Simulation summary

compound  space group  method  incompressibility [GPa]  measured
sodium oxide  P42/mnm  PBEsol  41  Na2O (Fm-3m): bulk modulus 55.6 GPa (synchrotron powder X-ray diffraction in a diamond anvil cell)